Simulation summary

tetragonal InSe2Tl; LDA; calculated smallest direct gap: 0.527 eV; vs measured: smallest direct gap 1.36 eV (TlSe type, single crystal, forbidden direct transition, extrapolated to zero pressure, optical absorption)
hexagonal B2Nb; PBEsol; density of states within about 0.2 eV of the Fermi level: 0.333 states/eV per atom; mean Fermi velocity: 8.294 10⁵ m/s; Drude plasma energy (mean over directions): 8.505 eV; Drude plasma energy (in the basal plane): 8.373 eV; Drude plasma energy (along c): 8.765 eV; resistivity times mean free path, ρλ (mean over directions): 6.045 10⁻¹⁶ Ω m²
CN2Nb2W (P3m1); PBEsol; volume: 10.6 Å³/atom
AlAsGa2P2 (P3m1); r²SCAN+rVV10; calculated smallest direct gap: 1.944 eV
Au3Pd (Pm-3m), constrained to the Au3Cu lattice; r2SCAN (remark: doubtful); density of states within about 0.2 eV of the Fermi level: 0.319 states/eV per atom
Ti2CSn MAX phase (P63/mmc), +2% uniaxial strain along [0001]; PBEsol; volume: 14.7 Å³/atom
AgAu (P3m1); r2SCAN; density of states within about 0.2 eV of the Fermi level: 0.262 states/eV per atom
GaBAs2 (R3m); PBEsol; elastic Debye temperature: 438.4 K
K2NiF4-type O4Sr2Ti, (001) biaxial strain, ε = -1%; PBEsol (remark: without LO-TO splitting); highest zone-center phonon frequency: 580 cm-1; vs measured: unstrained O4Sr2Ti (I4/mmm): highest zone-centre phonon 578 cm⁻¹ (powder, Raman)
AuCSc (P63mc); PBEsol; elastic constant C13: 96.05 GPa; elastic constant C33: 145.7 GPa; elastic constant C44: 77.08 GPa; Poisson's ratio (Hill average): 0.324; longitudinal speed of sound in a polycrystal: 4.564 km/s; transverse speed of sound in a polycrystal: 2.327 km/s
B1 LaS, (001) biaxial strain, ε = +2%; PBEsol; resistivity times mean free path, ρλ (in the basal plane): 11.75 10⁻¹⁶ Ω m²; resistivity times mean free path, ρλ (along c): 10.62 10⁻¹⁶ Ω m²; energy relative to the unstrained cell: 13.69 meV/atom; mean in-plane stress, positive in tension: 4.206 GPa
In2N4ScY (I-4m2); PET-OMat-S (machine-learned potential) (remark: without LO-TO splitting); highest zone-center phonon frequency: 507 cm-1
Ca2P2Zn (I4/mmm); PET-OMat-S (machine-learned potential) (remark: without LO-TO splitting); highest zone-center phonon frequency: 408 cm-1
KO2Y (R-3m); PBEsol; density: 4.219 g/cm³; mean distance to the nearest neighbour: 2.411 Å; lattice constant a: 3.437 Å; lattice constant c: 18.46 Å; mean distance from the Y site to its 6 nearest neighbours: 2.292 Å; vs measured: a = 3.47, c = 18.6 Å (α-NaFeO2 type)
otavite (CCdO3) (R-3c); PBEsol; elastic constant C33: 101.7 GPa; elastic constant C44: 34.94 GPa; Poisson's ratio (Hill average): 0.347; longitudinal speed of sound in a polycrystal: 5.485 km/s; transverse speed of sound in a polycrystal: 2.652 km/s; elastic Debye temperature: 393.3 K
alpha-Ga; SevenNet-l3i5 (machine-learned potential); volume: 20.4 Å³/atom; vs measured: volume 19.47 Å³/atom (diffraction)
AlGa3P4 (P-43m); GFN1-xTB (tight binding); energy of mixing from GaP and AlP in the F-43m structure: -34.40 meV/atom
beta-AlLi, uniaxial strain ∥ [110]: +1%; PET-OMat-S (machine-learned potential); volume: 16.0 Å³/atom
Be2TeSe (P-4m2); PBEsol; highest zone-centre vibration of the computed cell: 591.1 cm⁻¹; energy of mixing from BeTe and BeSe in the F-43m structure: 36.45 meV/atom
AuCuPd2 (P3m1), constrained to the Pd2CuIn lattice; PBEsol; mean distance to the nearest neighbour: 2.650 Å; mean distance from the Au site to its 12 nearest neighbours: 2.818 Å
chalcopyrite CdSnAs2 (I-42d); PBEsol; shear modulus (Hill average): 23.85 GPa; Young's modulus (Hill average): 62.47 GPa; elastic constant C11: 75.48 GPa; elastic constant C12: 44.52 GPa; elastic constant C13: 44.40 GPa; elastic constant C33: 74.60 GPa; vs measured: Young's modulus 75.3 GPa
IrPdSi2 (P4/mmm); r²SCAN+SOC; bulk modulus: 203 GPa
L12 Pt3Sn (Pm-3m); r2SCAN; lattice constant a: 4.025 Å; density: 17.93 g/cm³; mean distance to the nearest neighbour: 2.846 Å; shortest distance from Sn to its first shell of neighbours: 2.846 Å; longest distance from Sn to its first shell of neighbours: 2.846 Å; vs measured: a = 4.01 Å (L1_2, 298 K)
Li5Y (P6/mmm); AM05; density of states within about 0.2 eV of the Fermi level: 0.842 states/eV per atom